Calculated properties

Compound, Space group, System, experiment, Method, Remark, Result
monoclinic Fr2Li3I2Br3, "C2/m, No. 12", -, -, GGA-PBEsol, doubtful: the cell and its end members may not have kept one structure, energy of mixing from Fr2Li3I5 and Fr2Li3Br5 in the C2/m structure 2.763 meV/atom
tetragonal Y6Hg2AlIn3, "I4mm, No. 107", -, -, AM05, -, density of states within about 0.4 eV of the Fermi level 0.697 states/eV per atom
ZnIn2, I4/mcm, -, -, GGA-PBEsol, -, volume 21.6 Å³ per atom
cubic InNbO4, "F-43m, No. 216", -, InNbO4 (P2/c): volume 11.96 Å³/atom (diffraction), GGA-PBEsol, -, volume 29.2 Å³ per atom
monoclinic MgPb2Br5Cl, "Cm, No. 8", -, -, r²SCAN, without LO-TO splitting, top optical phonon 284 cm⁻¹
tetragonal MgHfSb, "P4/nmm, No. 129", -, -, PET-OMAD-S (machine-learned potential), -, bulk modulus 71 GPa
rhombohedral Na2InSbI6, "R3, No. 146", -, -, GGA-PBEsol, doubtful, mean electronic relative permittivity 6.716; long-wavelength refractive index (mean over directions) 2.592
triclinic La3AuS6, "P-1, No. 2", -2.4% (001) biaxial strain, -, r2SCAN+SOC, -, volume 25.6 Å³ per atom
monoclinic AgAuS, "P21/m, No. 11", -, -, HSE, -, theoretical band gap 1.40 eV
orthorhombic SrPtNi, "Imma, No. 74", -, -, SevenNet-0 (machine-learned potential), -, volume 18.8 Å³ per atom
trigonal ZrWNb2N4, "P3m1, No. 156", -, -, GGA-PBEsol, -, bulk modulus 328 GPa
LaAgZn2, R-3m, -, -, r2SCAN+SOC, -, density of states within about 0.2 eV of the Fermi level 0.870 states/eV per atom; mean Fermi velocity 4.083 10⁵ m/s
cubic YZrF6, "Fm-3m, No. 225", +0.5% uniaxial deformation along [110], -, OFR2, -, density of states within about 0.2 eV of the Fermi level 0.958 states/eV per atom
AlGa3SnAs2Se, Cm, -, -, evGW0@r2SCAN, -, theoretical band gap 1.28 eV
monoclinic V2Al3, "C2/m, No. 12", +2% uniaxial deformation along [001], -, HSE, -, "density of states within about 0.2 eV of the Fermi level 0.221 states/eV per atom; energy relative to the unstrained cell 3.591 meV/atom; uniaxial stress, positive in tension 4.040 GPa"
rhombohedral Ba4CaSe5, "R-3m, No. 166", -, -, PET-MAD-S 1.6 (machine-learned potential), -, volume 34.3 Å³ per atom
monoclinic Sr3Mg2CoO6, "C2, No. 5", -, -, HSE, -, mean electron mass 0.46 electron masses
tetragonal GaAsSe4, "P-42c, No. 112", -, -, r2SCAN+D3(BJ), -, energy of formation -0.26 eV per atom
Sr3MgIn2, P4/mmm, -, -, r²SCAN, -, volume 34.6 Å³ per atom
trigonal NbMoS3Se, "P3m1, No. 156", -, -, HSEsol, -, density of states within about 0.2 eV of the Fermi level 0.379 states/eV per atom
ScAgCuZn, F-43m, -, -, PET-MAD-S 1.6 (machine-learned potential), -, longitudinal speed of sound in a polycrystal 4.030 km/s; transverse speed of sound in a polycrystal 1.641 km/s; elastic Debye temperature 219.5 K
cubic Ti3Sn, "Pm-3m, No. 221", -, -, HSEsol, -, lowest optical phonon at the zone centre (negative if imaginary) 133.6 cm⁻¹
orthorhombic TiRuPtCu, "Pmmm, No. 47", -, -, GGA-PBEsol, -, Poisson's ratio (Hill average) 0.316; longitudinal speed of sound in a polycrystal 5.432 km/s; transverse speed of sound in a polycrystal 2.816 km/s; elastic Debye temperature 393.5 K
monoclinic TaNO, "C2/m, No. 12", -1.2% (100) biaxial strain, -, GGA-PBEsol, -, "energy relative to the unstrained cell 4.255 meV/atom; mean in-plane stress, positive in tension -4.221 GPa"